Calculated properties

SevenNet-l3i5 (machine-learned potential) gives Cd₆Au [No. 148] a single-crystal elastic constant C44 of 4.71 GPa, a Poisson's ratio (Voigt–Reuss–Hill average) of 0.426, a longitudinal wave velocity of the polycrystalline aggregate of 2.469 km/s, a shear sound speed (polycrystalline) of 0.887 km/s and a Debye temperature from elastic constants of 107.6 K. r2SCAN+D3(BJ) gives P₈Se₁₁S [No. 1] a m_e* of 0.98 m_0. PBEsol predicts that CdZn₃S₃Te [No. 160] has a unit-cell edge length a of 8.021 Å, a c-axis length of 9.730 Å, a mass per unit volume of 4.891 g/cm3 and a nearest-neighbor distance averaged over all atoms of 2.402 Å. r2SCAN+D3(BJ) gives Ga₂BPAs₂ [No. 44] (+3% biaxial strain in (001), no Poisson relaxation) a theoretical smallest direct gap of 0.920 eV. rev-vdW-DF2 gives VPO₅ [No. 129] a formation energy of -2.4 eV atom⁻¹. In experiments on VPO5 (phase not stated), the formation enthalpy is -1658.5 kJ/mol (298 K). HSE06+D3 predicts that C6H4INO [P21] has an average volume per atom of 14 Å³ per atom. PET-OMAD-S (machine-learned potential) gives CuZr₂Sb₃ [No. 115] a single-crystal elastic constant C44 of 33.40 GPa, a Poisson's ratio (Voigt–Reuss–Hill average) of 0.304, a longitudinal wave velocity of the polycrystalline aggregate of 4.362 km/s, a shear sound speed (polycrystalline) of 2.317 km/s and a Debye temperature from elastic constants of 277.6 K. r²SCAN predicts that MgCdB₄ [No. 8] has a mass per unit volume of 4.829 g/cm3, a nearest-neighbor distance averaged over all atoms of 2.032 Å, a unit-cell edge length a of 10.77 Å, a unit-cell parameter b of 7.381 Å, a c-axis length of 8.224 Å and a β angle of the conventional unit cell of 130.8 degrees. r2SCAN+D4 predicts that CsAuO [No. 139] has a theoretical E_gap of 1.6 eV. HSE06 gives KBe2F5 [C2] (-0.5% uniaxial strain along [001]) a theoretical E_gap of 9.5 eV. r²SCAN predicts that MnCN2 [P63/mmc] (on the lattice of CoCN2) has a DOS near E_F (about ±0.2 eV) of 0.398 states/eV per atom, a spin polarization near the Fermi level of 26.99 %, a single-crystal elastic constant C11 of -201.5 GPa, a single-crystal elastic constant C12 of -280.5 GPa, a single-crystal elastic constant C13 of -70.61 GPa and a single-crystal elastic constant C33 of 507.2 GPa. AM05 predicts that VRu₃ [No. 139] (remark: doubtful: it includes the strain energy of another functional's geometry) has a formation energy of 0.0 eV atom⁻¹. HSE06 predicts that B1 GaN ((110) in-plane biaxial strain of -1.5%) has a theoretical smallest direct gap of 4.364 eV, a strain energy E_s of 7.850 meV atom⁻¹ and a mean biaxial stress (tension positive) of -9.198 GPa. When unstrained GaN (P63mc) is measured, the band gap is 3.44 eV (direct). WC predicts that NaPbMnH₆ [No. 216] has a single-crystal elastic constant C44 of 17.70 GPa, a max. atomic spin moment m_s of 2.039 μB, a Poisson's ratio (Voigt–Reuss–Hill average) of 0.288, a longitudinal wave velocity of the polycrystalline aggregate of 3.494 km/s, a shear sound speed (polycrystalline) of 1.906 km/s and a Debye temperature from elastic constants of 289.7 K. r²SCAN gives Sb₂O₃ [No. 186] (pressurized to 4 GPa) a theoretical E_gap of 1.1 eV. Experiment gives Sb2O3 (Fd-3m) at ambient pressure an optical gap of 4.0 eV (roughly, for indirect transitions, at an unstated temperature, by optical measurements). PBEsol gives Fe₃Pd [No. 10] an average volume per atom of 12 Å³ per atom. As measured, Fe3Pd (Pm-3m) has a volume of 13.91 Å³/atom (diffraction).